Calculated properties

| Crystal | Symmetry | Case | Theory | Calculated lowest direct band-gap energy E_dir [eV] | measured |
|---|---|---|---|---|---|
| magnesium cadmium zinc oxide (MgCdZnO3) | Cm | at 12 gigapascals | LAK | 1.642 | - |
| C3Si | P3m1 | - | HSE06@PBE | 4.684 | - |
| monoclinic Rb2MoO4 | - | [100] axis strained uniaxially by +2.25% | GLLB-SC | 7.021 | - |
| HP3-SiS2 | - | - | HSE06@PBE | 3.848 | - |
| Ga6Se5S | - | two-dimensional (2D) nanosheet | PBE0@PBE | 3.921 | - |
| scandium yttrium nitride (ScYN2) | P3m1 | - | HSE | 2.955 | - |
| Sb2S3 | - | two-dimensional (2D) nanosheet | HSE | 1.967 | - |
| SiO2 | Cc | -3.6% uniaxial strain along [010], other dimensions held | GGA-PBEsol | 5.656 | unstrained SiO2 (P42/mnm): optical gap 8.75 eV (single crystal, 290 K, optical absorption threshold) |